crystal; space group; case; method; remark; result; experiment
Th2S3-type Ti2O3; Pnma; (100) surface, 11.7 Å film; LDA+U; -; work function Φ 4.68 eV; Ti2O3 (R-3c): work function 3.9 eV (single crystal, (10-12) face, UHV cleaved)
ordered In0.5Al0.5O; P6_3/mmc; Pt atom occupying an In lattice site (Pt_In), 1 out of 8; SevenNet-l3i5 (machine-learned potential); -; substitution energy E_sub -0.03 eV; -
CoPt2NiSi4; Pm; -; DFT-PBE; -; DOS near E_F (about ±0.4 eV) 0.304 states/eV per atom; -
HfZrO3S; Pmm2; neutral Zr interstitial, 24-atom cell; DFT-r2SCAN; -; "net μ_spin per cell 0.000 Bohr magnetons; maximum site-projected spin moment 0.000 Bohr magnetons"; -
ThCd2; P6/mmm; (11-20) slab, 12.6-Å-thick slab; DFT-PBEsol; -; surface energy γ 1.13 J m-2; -
LaAl6; P4/nbm; Ba substituting for La, 1 in 4; r²SCAN+D4; -; DOS near E_F (about ±0.4 eV) 0.273 states/eV per atom; -
TiMo; Pm-3m; Zr atom occupying a Ti lattice site (Zr_Ti), 1 out of 16; DFT-r2SCAN; -; DOS near E_F (about ±0.4 eV) 1.465 states/eV per atom; -
Li3Ga2AlO6; C2/m; -; DFT (LDA); -; "lattice parameter a 9.558 Å; length of lattice vector b 2.849 Å; cell length c 8.109 Å; theoretical density 4.725 g/cm³; average nearest-neighbor distance 1.970 Å; β (conventional cell) 115.6 deg"; -
Li2TaNbO6; R3; -; DFT-PBEsol; -; LiTaO3–LiNbO3 mixing energy (R3c endmembers as reference) 1.792 meV/atom; -
RbAuIBr2; P-1; neutral vacancy on the Br sublattice (V_Br) (4-fold site), calculated in a cell of 30 atoms; DFT-r2SCAN; -; "calculated widest DOS gap near the Fermi level E_F 1.486 eV; calculated HOMO-LUMO energy gap ΔE_HL 0.000 eV"; -
ε-TiH2; I4/mmm; (101) slab, 10.1-Å-thick slab; DFT-PBEsol; -; DOS near E_F (about ±0.2 eV) 0.526 states/eV per atom; -
Mo2CuNiAl8; P4/mmm; -; DFT-PBEsol; -; cell volume per atom 17.1 Å^3/atom; -
YTaSi2; Pmc2_1; -; DFT-r2SCAN; -; formation energy per atom -0.55 eV/atom; -
NbC; Immm; -; PET-OMat-S (machine-learned potential); -; cell volume per atom 11.4 Å^3/atom; NbC (Fm-3m): volume 11.16 Å³/atom (diffraction)
CaCuAlSb2; P3m1; (11-20) slab, 6.6-Å-thick slab; DFT-PBE; -; valence band maximum below the vacuum level 3.90 eV; -
Sc2S2Se; I-4m2; (100) slab, 5.7-Å-thick slab; HSE06+D3(BJ); doubtful: the run may have ended in a false, metastable or unconverged electronic or spin state; calculated band gap 0.18 eV; -
YBiSe2; P4/mmm; -; DFT (LDA); -; DOS near E_F (about ±0.4 eV) 0.585 states/eV per atom; -
AlBNAs; Cm; (010) slab, 5.3-Å-thick slab; DFT-PBEsol; -; calculated band gap 1.35 eV; -
orthorhombic BaF2; -; (010) slab, 6.2-Å-thick slab; DFT-PBE; -; electron affinity χ 1.06 eV; -
ordered ZnS0.5Se0.5; P3m1; (11-20) slab, 9.6-Å-thick slab; DFT (LDA); -; "average nearest-neighbor distance 2.293 Å; z_max − z_min of the slab's atomic positions 8.252 Å; shortest nearest-neighbor distance 2.207 Å"; -
BiCl2F; P4/mmm; -; PET-MAD-S 1.6 (machine-learned potential); -; cell volume per atom 33.0 Å^3/atom; -
CoAl; C2/m; (001) surface, 11.6 Å film; DFT-PBEsol; -; "average nearest-neighbor distance 2.445 Å; z_max − z_min of the slab's atomic positions 10.18 Å; shortest nearest-neighbor distance 2.440 Å"; -
AlCl3; C2/m; atomically thin sheet, 2 ML; PBE+D3(BJ); doubtful; electron effective mass 1.26 mₑ; -
ScIn2GaN4; P3m1; neutral In on the Ga site (In_Ga), calculated in a cell of 32 atoms; DFT-PBEsol; -; "avg. 1NN radial relaxation around the defect (+ outward, − inward) 0.137 Å; largest atomic shift in the host crystal 0.139 Å"; -
Cu2O; Pn-3m; (111) surface, 7.5 Å film; HSE03; -; calculated band gap 1.62 eV; bulk Cu2O (Pn-3m): band gap 2.2 eV (direct)
TiIrO4; Cmmm; (100) slab, 9.6-Å-thick slab; DFT-PBEsol; -; DOS near E_F (about ±0.2 eV) 0.638 states/eV per atom; -
CuZnS2; P3m1; Sb substituting for Cu, under +2% of biaxial strain in the (0001) plane, 1 in 9; PET-OMat-S (machine-learned potential); -; substitution energy E_sub -0.28 eV; -
Ta4C3; R3m; Cl substituting for C (site 1 of 3), 1 in 12; DFT (LDA); doubtful: it includes the strain energy of another functional's geometry; substitution energy E_sub 3.66 eV; -
Tl2VCS; P-6m2; (11-20) surface, 5.1 Å film; r²SCAN+rVV10; doubtful: it includes the strain energy of another functional's geometry; surface energy γ 0.70 J m-2; -
Si3Ge5; P3m1; P substituting for Ge (site 3 of 5), 20% P; DFT-PBE; -; calculated HOMO-LUMO energy gap ΔE_HL 0.000 eV; -
β-Ga2O3; -; (001) slab, 22.9-Å-thick slab; DFT-PBE; -; "average nearest-neighbor distance 1.879 Å; z_max − z_min of the slab's atomic positions 21.94 Å; shortest nearest-neighbor distance 1.814 Å"; -
ordered In0.75Ga0.25N; P3m1; neutral In on the Ga site (In_Ga) (site 2 of 2), 48-atom supercell, referenced to the pure elements; DFT-PBE; doubtful: it includes the strain energy of another functional's geometry; ΔE_f 0.94 eV; -